Simulation summary

Crystal & Space group & Case & Theory & Remark & Result & expt. \\
\hline
AsAlNSb & P3m1 & - & vdW-DF & doubtful: it includes the strain energy of another functional's geometry & formation energy 0.30 eV per atom & - \\
SnGe4Si & P3m1 & -2.25% biaxial strain in the (11-20) plane & GFN1-xTB (tight binding) & - & volume 24.5 Å³ per atom & - \\
HfW2MoN4 & P-3m1 & -1.5% biaxial strain in the (10-10) plane & r2SCAN meta-GGA & - & volume 10.3 Å³ per atom & - \\
FeLaO3 & Pm-3m & at 3 GPa & rSCAN & - & net magnetic moment 0.72 μB per atom & FeLaO3 (orthorhombic perovskite, Pnma) at ambient pressure: saturation moment per atom 0.0088 μB (single crystal, in a saturating field, weak ferromagnetic moment of canted antiferromagnet, bulk) \\
V2NbTa3N6 & P321 & -1.6% equibiaxial strain in (0001) & DFT (PBEsol) & - & strain normal to the (0001) plane 0.809 % & - \\
HgBr2 & P4_2/nmc & - & r2SCAN+D3(BJ) & - & volume 33.0 Å³ per atom & HgBr2 (Cmc21): volume 32.73 Å³/atom (diffraction) \\
SnSiO4 & F-43m & - & DFT (PBEsol) & - & shear modulus (Hill average) 22.67 GPa; Young's modulus (Hill average) 63.63 GPa; elastic constant C11 124.3 GPa; elastic constant C12 101.9 GPa; elastic constant C44 36.23 GPa; Poisson's ratio (Hill average) 0.403 & - \\
MoTaSe4 & P-6m2 & - & PBE+D3(BJ) & - & density of states within about 0.2 eV of the Fermi level 0.438 states/eV per atom & - \\
Ti2W3 & Fmmm & - & DFT-LDA & - & calculated band gap 0.00 eV & - \\
TaSbS8 & P422 & - & DFT (PBE) & - & formation energy -0.22 eV per atom & - \\
Ni2FeCo & P4mm & - & r2SCAN meta-GGA & - & density of states within about 0.2 eV of the Fermi level 0.687 states/eV per atom; mean Fermi velocity 3.811 10⁵ m/s; spin polarisation near the Fermi level -63.61 %; largest spin moment on one atom 2.900 μB & - \\
CuSe & P4/nmm & - & r2SCAN+D4 & - & density of states within about 0.2 eV of the Fermi level 0.667 states/eV per atom; mean Fermi velocity 4.592 10⁵ m/s & - \\
CuAlCl4 & P2/m & - & PBE+D3(BJ) & doubtful & hole mass (harmonic mean over directions) 4.711 m_e & - \\
Cd2SSe & P-4m2 & -1.5% equibiaxial strain in (110) & HSE06@PBE & - & calculated smallest direct gap 1.500 eV & - \\
HfZr3O8 & Pmm2 & ε = +3% along [001], all other strain components zero & RPBE & - & mean electron effective mass 0.91 electron masses & - \\
anatase TiO2 & I4_1/amd & - & GLLB-SC & - & calculated band gap 4.28 eV & optical gap 3.2 eV (the edge, not the first allowed direct transition, at room temperature, by optical absorption) \\
W2TaMo & P4/mmm & - & DFT (PBEsol) & - & calculated band gap 0.00 eV & - \\
elpasolite Rb2KScF6 & Fm-3m & - & MACE-MPA-0 (machine-learned potential) & - & volume 19.5 Å³ per atom & volume 18.34 Å³/atom (300 K, diffraction) \\
Cu2CdSnO4 & P4mm & - & DFT (PBE) & - & density of states within about 0.2 eV of the Fermi level 0.313 states/eV per atom; spin polarisation near the Fermi level -7.01 % & - \\
Na6CTe & P-6m2 & - & DFT (PBE) & - & density 2.221 g/cm³; mean distance to the nearest neighbour 2.721 Å; lattice constant a 5.100 Å; lattice constant c 9.213 Å; mean distance from the Te site to its 11 nearest neighbours 3.368 Å & - \\
FeTe & Cmme & +2.4% equibiaxial strain in (001) & HSE06 hybrid DFT & - & net magnetic moment 0.00 μB per atom & - \\
Pb2SSe & R-3m & at 1.5 GPa & PET-OMat-S (machine-learned potential) & - & lowest optical phonon at the zone centre (negative if imaginary) 51.83 cm⁻¹ & - \\
SnTiS3Se & P3m1 & - & vdW-DF2 & doubtful: it includes the strain energy of another functional's geometry & formation energy -0.79 eV per atom & - \\
MgZnO2 & I41/amd & +1% uniaxial strain along [100] & DFT (PBE) & - & calculated smallest direct gap 3.152 eV & MgZnO2 (alloy, P63mc): band gap 4.5 eV (film) \\
W2InNaO8 & P2 & - & WC & doubtful: it includes the strain energy of another functional's geometry & formation energy -2.09 eV per atom & - \\
CaHgI3 & R3c & - & WC & doubtful: it includes the strain energy of another functional's geometry & formation energy -1.11 eV per atom & - \\
AlZnScC2 & P-4m2 & at 4.5 GPa & PET-OMat-S (machine-learned potential) & - & volume 13.1 Å³ per atom & - \\
GeSi4C5 & R3m & - & PET-OMAD-S (machine-learned potential) & - & formation energy -0.13 eV per atom & - \\
ZnMgCd2Te4 & Aem2 & - & PET-OMat-S (machine-learned potential) & - & bulk modulus 36 GPa & - \\
MgGeO3 & R32 & +1.6% equibiaxial strain in (11-20) & r2SCAN meta-GGA & - & strain normal to the (11-20) plane -1.104 % & - \\
PdLiPt3 & P2/m & - & DFT (PBEsol) & - & density of states within about 0.4 eV of the Fermi level 0.825 states/eV per atom & - \\
cubic perovskite ScLaO3 & Pm-3m & - & HSE06 hybrid DFT & - & calculated smallest direct gap 4.197 eV & ScLaO3 (Pnma): band gap 6.0 eV (onset of optical conductivity) \\